Computed values

| crystal | space group | system | functional | remark | computed band gap [eV] | expt. |
|---|---|---|---|---|---|---|
| SnGeSi | P3m1 | (11-20) surface, 8.3 Å film, hydrogen-capped | r2SCAN meta-GGA | - | 1.29 | - |
| lithium nitride hydride | I4_1/a, no. 88 | (110) surface, 6.8 Å film | HSE06@PBE | - | 2.73 | - |
| Hf4ZrSe10 | C2/m | sheet, 2 layers | HSE06@PBE | - | 1.33 | - |
| BiSbTe3 | R3m, no. 160 | nanosheet, 3 layers | vdW-DF-cx | - | 0.33 | - |
| lithium hydride | Fm-3m, no. 225 | (110) surface, 4.2 Å film | HSE03 | - | 3.26 | - |
| MnP-type chromium(III) phosphide | - | (100) surface, 10.7 Å film | DFT-LDA | doubtful | 0.00 | - |
| CsKSnCl6 | F-43m, no. 216 | - | HSE06@PBE | - | 3.88 | - |
| LiBiI4 | Imma, no. 74 | - | DFT-LDA | - | 1.52 | - |
| In2GaAlN4 | Pm, no. 6 | - | HSE06@PBE | - | 1.81 | - |
| silver tantalate | R-3c, no. 167 | - | PBE0 | - | 4.04 | - |
| In3PAs2 | Imm2, no. 44 | - | r²SCAN+rVV10 | - | 0.15 | In3PAs2 (alloy, F-43m): band gap 0.7 eV (0 K, transmission edge and photoluminescence) |
| Sb4SeS5 | - | nanosheet | PBE+D3 | - | 1.13 | - |